Calculated properties

Compound  Space group  Case  Functional  Remark  Result  experimental value
monoclinic ordered Hf₀.₇₅Ti₀.₂₅S₂  P2, No. 3  Lu_Hf (site 2 of 3), site fraction 1/6  PET-OMat-S (machine-learned potential)  -  ΔE_sub -0.11 eV  -
trigonal Rb₂LiCrBr₆  P-3m1, No. 164  -  r2SCAN  -  maximum atom-resolved spin moment 2.960 Bohr magnetons  -
H2FePO5  C2/c  Mn substituting for Fe, 1 in 4  PBEsol+U  not the ground state  total spin moment m_s of the cell 19 Bohr magnetons; maximum atom-resolved spin moment 4.351 Bohr magnetons  -
CaRhIrSn2  P4/nmm  -  MACE-MPA-0 (machine-learned potential)  -  volume 22.0 A^3/atom  -
cubic LaPt  Fm-3m, No. 225  (110) surface plane, film 8.4 angstroms in thickness  PBEsol  -  density of states within about 0.2 eV of the Fermi energy 0.637 states/eV per atom  -
tetragonal MgPt₆Al  P4/mmm, No. 123  neutral Pt_Al, simulation box of 32 atoms  r2SCAN  -  density of states within about 0.4 eV of the Fermi energy 0.771 states/eV per atom  -
half-Heusler TiPtGe  -  Cr_Ti, site fraction 1/8  r2SCAN  -  total spin moment m_s of the cell 2 Bohr magnetons; maximum atom-resolved spin moment 2.968 Bohr magnetons  -
cubic Ti₄Cu₅Ag₇  P-43m, No. 215  -  PBEsol  -  theoretical band gap 0.00 eV  -
MgLa2ZrO6  P21/c  -  r²SCANh  -  theoretical maximum bandgap in the neighbourhood of the Fermi energy 5.750 eV; theoretical E_LUMO − E_HOMO 5.750 eV  -
rhombohedral ZrSHBr  R3m, No. 160  2D sheet, 2 ML  HSEsol  -  theoretical band gap 1.36 eV  -
CsFe2Se3  Cmcm  -  HISS  -  maximum atom-resolved spin moment 2.966 Bohr magnetons  ordered moment 1.77 μB (for Fe, 3 K, neutron powder diffraction)
rhombohedral BeZn₃Se₄  R3m, No. 160  -  HSE06  -  theoretical direct band gap 2.757 eV  -